Computed values

red HgI2 by DFT (LDA) -> volume 37.5 Å³/atom; vs experiment: volume 39.46 Å³/atom (diffraction)
TiZrSe4, nanosheet by DFT-PBE -> density of states at the Fermi level 0.123 states/eV per atom
rhombohedral RuBiO3 in No. 160 by DFT-PBEsol -> formation energy -0.93 eV/atom
hexagonal VMoS2Se2 in No. 187 by revPBE -> density of states within about 0.2 eV of the Fermi level 0.124 states/eV per atom, spin polarisation near the Fermi level -18.65 %, largest spin moment on one atom 1.071 μB